How well do first-principles methods describe IrF3 (R-3c)?

### Lattice constant a
| source | value | notes |
|---|---|---|
| lab | 4.93 Å | VF3 type |
| lab | 4.94 Å | VF3 type |
| lab | 4.93 Å | diffraction |
| PBEsol | 4.939 Å | calculated |
| HSE06 | 5.016 Å | calculated |
| r2SCAN | 4.941 Å | calculated |

### Volume
| source | value | notes |
|---|---|---|
| lab | 12.13 Å³/atom | diffraction |
| SevenNet-l3i5 (machine-learned potential) | 12.78 Å³/atom | calculated |
| r2SCAN+rVV10 | 11.78 Å³/atom | calculated |
| HSE06 | 12.44 Å³/atom | calculated |
| PET-MAD-S 1.6 (machine-learned potential) | 12.08 Å³/atom | calculated |
| PBEsol | 12.1 Å³/atom | calculated |
| PBE | 12.85 Å³/atom | calculated |
| LDA | 11.13 Å³/atom | calculated |
| vdW-DF-C09 | 11.75 Å³/atom | calculated |
| mBEEF | 12.38 Å³/atom | calculated |
| PET-OMAD-S (machine-learned potential) | 12.07 Å³/atom | calculated |
| r2SCAN | 12.09 Å³/atom | calculated |

### Formation energy
| source | value | notes |
|---|---|---|
| lab | -1013 kJ/mol for Ir2F6, or -1.312 eV/atom | formation enthalpy, 0 K |
| SevenNet-l3i5 (machine-learned potential) | -1.312 eV/atom | calculated |
| LDA | -1.484 eV/atom | calculated |
| PET-MAD-S 1.6 (machine-learned potential) | -1.539 eV/atom | calculated |
| r2SCAN+rVV10 | -1.562 eV/atom | calculated |
| PBE | -1.264 eV/atom | calculated |
| r2SCAN | -1.533 eV/atom | calculated |
| mBEEF | -1.354 eV/atom | calculated |
| PBEsol | -1.246 eV/atom | calculated |
| HSE06 | -1.502 eV/atom | calculated |
| vdW-DF-C09 | -1.367 eV/atom | calculated |

### Lattice constant c
| source | value | notes |
|---|---|---|
| lab | 13.83 Å | diffraction |
| lab | 13.83 Å | VF3 type |
| lab | 13.819 Å | VF3 type |
| HSE06 | 13.7 Å | calculated |
| PBEsol | 13.74 Å | calculated |
| r2SCAN | 13.72 Å | calculated |